Calculated properties

Within r2SCAN+D4, 4H-CdI2 is found to have a mean atomic volume of 36.6 Å^3/atom. Experimentally, CdI2 (P3m1) has a volume of 35.48 Å³/atom (diffraction).
Within DFT (PBE), ScMg2Si2 (P4/mbm) is found to have a total magnetic moment per atom of 0.00 μB per atom.
Tl2Hg6Te7 (P-42_1m, No. 113) was studied in DFT (r2SCAN), where its ρ equals 7.59 g/cm³, its energy relative to competing phases equals 35 meV atom⁻¹ and its cohesive energy of the solid equals 1.72 eV atom⁻¹.
Within r2SCAN+rVV10, (NO2)IrF6 (P2/m, No. 10) is found to have a ρ of 4.71 g/cm³, an energy relative to competing phases of -51 meV atom⁻¹ and a cohesive energy of the solid of 3.61 eV atom⁻¹.
Within DFT (r2SCAN), TiTa4As3P2 (P6_3/mmc, No. 194) is found to have a mean atomic volume of 16.7 Å^3/atom.
cubic Li3Bi (Fm-3m) was studied in DFT (PBE), where its ΔH_f equals -0.55 eV atom⁻¹. In the lab, it shows a formation enthalpy of -232.3 kJ/mol.
pyrargyrite (Ag3SbS3) was studied in hybrid DFT (HSE06), where its mean atomic volume equals 23.7 Å^3/atom. In experiments on it, the volume is 21.91 Å³/atom (diffraction).
Within DFT (PBE), Na3SbS4 (I-42m, No. 121) is found to have a total magnetic moment per atom of 0.00 μB per atom.
Rh3Hg4Tl2 (I4/mcm, No. 140) was studied in DFT (r2SCAN), where its ρ equals 13.11 g/cm³, its energy relative to competing phases equals 4 meV atom⁻¹, its cohesive energy of the solid equals 2.53 eV atom⁻¹ and its Fermi-level density of states equals 0.39 per eV per atom.
Ba3Cr2O8 (R-3m) was studied in DFT (PBE), where its largest local moment equals 0.72 Bohr magnetons, its spontaneous magnetization equals 0.11 T, its unsigned degree of spin polarisation at E_F equals 100 % and its energetic preference for ferromagnetism over the lowest-lying alternative ordering equals 8 meV per magnetic atom.
Within LDA against the same mixture, ordered PtSn0.5Si0.5 (Pmn2_1, No. 31) (compare: mixture) is found to have a formation energy with respect to competing phases (LDA) of 44 meV atom⁻¹.
BaMnGa (P4/nmm, No. 129) was studied in DFT (r2SCAN) (remark: the magnetic order is undecided), where its largest local moment equals 4.05 Bohr magnetons, its spontaneous magnetization equals 0.00 T, its unsigned degree of spin polarisation at E_F equals 0.0 % and its energetic preference for ferromagnetism over the lowest-lying alternative ordering equals -3 meV per magnetic atom.
ScTc (Pm-3m, No. 221) was studied in DFT (r2SCAN), where its mean atomic volume equals 17.1 Å^3/atom.
Within DFT (r2SCAN), TaVW (I4mm, No. 107) is found to have a ΔH_f of -0.04 eV atom⁻¹.
MgB4 (Pnma, No. 62) was studied in DFT (PBE), where its computed E_g equals 0.35 eV.
Within DFT (r2SCAN), Pt2CuZn (P4/mmm, No. 123) is found to have a ρ of 15.61 g/cm³, an energy relative to competing phases of -6 meV atom⁻¹, a cohesive energy of the solid of 4.60 eV atom⁻¹ and a Fermi-level density of states of 0.35 per eV per atom.
ThCr2Si2-type ScCo2Si2 was studied in DFT (r2SCAN), where its mean atomic volume equals 13.4 Å^3/atom.
TlAsF6 (R-3m) was studied in DFT (PBE), where its ρ equals 4.70 g/cm³, its energy relative to competing phases equals -169 meV atom⁻¹ and its cohesive energy of the solid equals 3.64 eV atom⁻¹.
TlYTe2 (I4/mcm) was studied in DFT (r2SCAN), where its mean atomic volume equals 36.1 Å^3/atom.
Within r2SCAN+rVV10, MgUF6 (R-3, No. 148) is found to have a ΔH_f of -3.91 eV atom⁻¹.
Within DFT (r2SCAN), CoRh (P4/mmm) is found to have a total magnetic moment per atom of 1.51 μB per atom.
Within r2SCAN+U, NiMnF4 (Cmmm, No. 65) is found to have a computed E_g of 3.25 eV.
Within DFT (r2SCAN), YMnCo (Imma, No. 74) is found to have a mean atomic volume of 17.1 Å^3/atom.
LaOI (P4/nmm) was studied in r2SCAN+rVV10, where its total magnetic moment per atom equals 0.00 μB per atom.
Zn2SiS4 (I-4, No. 82) was studied in DFT (PBE), where its ρ equals 3.30 g/cm³ and its cohesive energy of the solid equals 3.44 eV atom⁻¹.
CsGaSnTe4 (P4/nbm, No. 125) was studied in r2SCAN+rVV10, where its ΔH_f equals -0.57 eV atom⁻¹.
Tl2AgGaF6 (R3, No. 146) was studied in hybrid DFT (HSE06), where its computed direct band gap equals 4.89 eV.
VFe3 (Immm, No. 71) was studied in DFT (r2SCAN), where its largest local moment equals 2.63 Bohr magnetons, its spontaneous magnetization equals 1.34 T and its unsigned degree of spin polarisation at E_F equals 1 %.
Within DFT (r2SCAN), TlCuHfS3 (Cmcm, No. 63) is found to have a mean atomic volume of 21.5 Å^3/atom.
ScIrGe (Pnma, No. 62) was studied in DFT (r2SCAN), where its ρ equals 10.30 g/cm³, its energy relative to competing phases equals -71 meV atom⁻¹, its cohesive energy of the solid equals 6.05 eV atom⁻¹ and its Fermi-level density of states equals 0.24 per eV per atom.
Within DFT (r2SCAN), Mn5Au3Ga (C2, No. 5) is found to have a ΔH_f of -0.29 eV atom⁻¹.
La3Au3Sb4 (I-43d, No. 220) was studied in r2SCAN+rVV10, where its ρ equals 9.47 g/cm³, its energy relative to competing phases equals -71 meV atom⁻¹ and its cohesive energy of the solid equals 4.62 eV atom⁻¹.